DFT results

PBE predicts that trigonal In2CS (P3m1) (remark: without LO-TO splitting) has a highest Γ-point phonon frequency of 513 1/cm. r²SCAN gives trigonal YSc2N3 (P-3m1) (+2% strain along [0001], no Poisson relaxation) (remark: without LO-TO splitting) a highest Γ-point phonon frequency of 621 1/cm. PBEsol predicts that titania-II (Pbcn) (remark: without LO-TO splitting) has a highest Γ-point phonon frequency of 806 1/cm. Experiment gives TiO2 (rutile, P42/mnm) a highest zone-centre phonon of 826 cm⁻¹ (single crystal, B2g mode). LDA predicts that Ba2ZrPbO6 (P4/mmm) (remark: without LO-TO splitting) has a highest Γ-point phonon frequency of 747 1/cm. PBE+D3(BJ) predicts that 3R-tungsten disulphide (+1% biaxial strain parallel to (10-10)) (remark: without LO-TO splitting) has a highest Γ-point phonon frequency of 429 1/cm. In experiments on WS2 (P63/mmc), the highest zone-centre phonon is 438 cm⁻¹ (at 300 K, by infrared reflectance, on a pressed pellet). PET-OMat-S (machine-learned potential) predicts that cubic Rb4MoS4 (P-43m) (remark: without LO-TO splitting) has a highest Γ-point phonon frequency of 347 1/cm. optB88-vdW predicts that NaInBr4 (P3m1) (remark: without LO-TO splitting) has a highest Γ-point phonon frequency of 172 1/cm. LDA gives an isolated sheet of HfZrSe4 (uniaxial ε = +1% along the shortest lattice translation) (remark: without LO-TO splitting) a highest Γ-point phonon frequency of 245 1/cm. SevenNet-l3i5+D3(BJ) (machine-learned potential) gives orthorhombic HfZr3O8 (Immm) (remark: without LO-TO splitting) a highest Γ-point phonon frequency of 769 1/cm. rigid-ion Morse (force field) gives ZrO2 (P42/nmc) (+3.6% biaxial strain in the (001) plane) (remark: doubtful; without LO-TO splitting) a highest Γ-point phonon frequency of 730 1/cm. When unstrained ZrO2 (tetragonal, P42/nmc) is measured, the highest zone-centre phonon is 648 cm⁻¹ (powder, Raman spectroscopy). rigid-ion Morse (force field) predicts that tetragonal BaCaTi2O6 (I-42m) (remark: doubtful; without LO-TO splitting) has a highest Γ-point phonon frequency of 847 1/cm. PET-OMat-S (machine-learned potential) gives PdNi3GeSi3 (Pm) (remark: without LO-TO splitting) a highest Γ-point phonon frequency of 381 1/cm.